HfRh₂Ni (P4/mmm) | AM05 | average volume per atom: 13.9 Å^3/atom
Fe₃In (Pm3̄m) | MS-B86bl | average volume per atom: 13.6 Å^3/atom
Mg₂Pd₃Sb (P3̄m1), -1.2% biaxial strain in the (0001) plane | HSE06 hybrid DFT | average volume per atom: 16.3 Å^3/atom
Pd₂CuAl₃ (P3̄m1) | HSE06 hybrid DFT | average volume per atom: 13.9 Å^3/atom
ordered Mo₀.₂₅W₀.₇₅Ge₂ (Immm) | PET-OMAD-S (machine-learned potential) | average volume per atom: 14.9 Å^3/atom
ZrV₄W (F4̄3m) | HSE06 hybrid DFT | average volume per atom: 15.0 Å^3/atom
tungsten digermanide (I4/mmm), -1% uniaxial strain along [110] | optB88-vdW | average volume per atom: 15.8 Å^3/atom
MgCd5S2Te4 (P3m1), at 3 GPa | PET-OMAD-S (machine-learned potential) | average volume per atom: 28.9 Å^3/atom
rock salt indium nitride (Fm3̄m) | r2SCAN meta-GGA | average volume per atom: 12.7 Å^3/atom; vs lab value: InN (P63mc): volume = 15.39 Å³/atom (diffraction)
cubic Laves phase LaNi₂ | r2SCAN meta-GGA | average volume per atom: 16.3 Å^3/atom; vs lab value: volume = 15.86 Å³/atom (diffraction)
Li2BeGeSe4 (I-4) | TM | average volume per atom: 21.1 Å^3/atom
Co₂NiGe₂ (R3m), -1.6% uniaxial strain along [11-20] | HSE06 hybrid DFT | average volume per atom: 11.6 Å^3/atom